Simulation summary

Mg3V2O8 (magnesium vanadium oxide) (space group No. 64), Pt substitutional on Mg (site 1 of 2), 1 in 6 / HISS (remark: doubtful) / computed widest band gap in the vicinity of the Fermi level 2.207 eV [experimental value: undoped Mg3V2O8 (Cmce): optical gap = 3.85 eV (fundamental absorption boundary, optical absorption)]
Al4CO4 (space group No. 36) / DSH / computed widest band gap in the vicinity of the Fermi level 6.615 eV / computed occupied-unoccupied gap 6.615 eV
wurtzite-stannite Cu2GeS4Zn (space group No. 31), Co substitutional on Cu, 12.5% Co / HSE06 / computed widest band gap in the vicinity of the Fermi level 1.323 eV / computed occupied-unoccupied gap 1.323 eV / total spin moment per cell 2 μB / highest spin magnetic moment among all atomic sites 1.884 μB [experimental value: undoped Cu2GeS4Zn (orthorhombic, Pmn21): band gap = 2.0 eV]
GaGeNaO4 (space group No. 82), neutral F interstitial, 35-atom cell / r²SCAN+D3(BJ) (remark: doubtful) / computed widest band gap in the vicinity of the Fermi level 2.594 eV
BeCd2SeTe2 (space group No. 119) / vdW-DF3-opt2 / computed widest band gap in the vicinity of the Fermi level 0.849 eV / computed occupied-unoccupied gap 0.849 eV
Ba2FeNbO6 (barium iron niobium oxide) (space group No. 225) / HISS (remark: not the ground state) / computed widest band gap in the vicinity of the Fermi level 3.631 eV / computed occupied-unoccupied gap 3.631 eV / highest spin magnetic moment among all atomic sites 4.284 μB
ordered PbS0.5Se0.5 (space group No. 6), Te substitutional on S (site 1 of 3), 1 in 12 / LDA (remark: doubtful: the cells may differ in a second way, such as a distortion that only some of them made, so their differences needn't come from the stated change) / computed widest band gap in the vicinity of the Fermi level 0.435 eV / computed occupied-unoccupied gap 0.435 eV [experimental value: undoped PbS0.5Se0.5 (alloy, Fm-3m): band gap = 0.33 eV (300 K)]
V2O5 (vanadium oxide) (space group No. 43), neutral H interstitial, 28-atom cell / PBEsol / computed widest band gap in the vicinity of the Fermi level 2.640 eV / computed occupied-unoccupied gap 0.043 eV [experimental value: undoped V2O5 (Pmmn): band gap = 2.1 eV]